Calculated properties

mBEEF gives BaSrTl2I6 in #146 (+4.5% uniaxial deformation along [0001]) a mh* (harmonic average over directions) of 1.033 m0, a median energy of optical transitions of 6.467 eV, a strain energy Es of 2.465 meV per atom and a uniaxial stress σ (positive in tension) of 0.372 GPa. r²SCAN gives RhIn2 in #140 a cell volume per atom of 20.2 Å^3/atom. BEEF-vdW gives SrCaTi4O8 in #38 (remark: doubtful: it includes the strain energy of another functional's geometry) a formation enthalpy of -2.96 eV per atom. revTPSS predicts that GeSb2S4 in #160 (remark: doubtful: it includes the strain energy of another functional's geometry) has a formation enthalpy of -0.21 eV per atom. SevenNet-0 (machine-learned potential) predicts that Ir7Ni3 in #12 has a cell volume per atom of 13.5 Å^3/atom. HSE06 predicts that Ti2FeCu9 in #123 (at the lattice parameters of Ti2FeNi9) has a computed E_gap of 0.00 eV. PBEsol+SOC predicts that Fe2Al3 in #164 (remark: not the ground state) has a computed E_gap of 0.00 eV. MACE-MPA-0 (machine-learned potential) gives trirutile-type MgTa2O6 a cell volume per atom of 11.8 Å^3/atom. Experimentally, it has a volume of 11.38 Å³/atom (diffraction).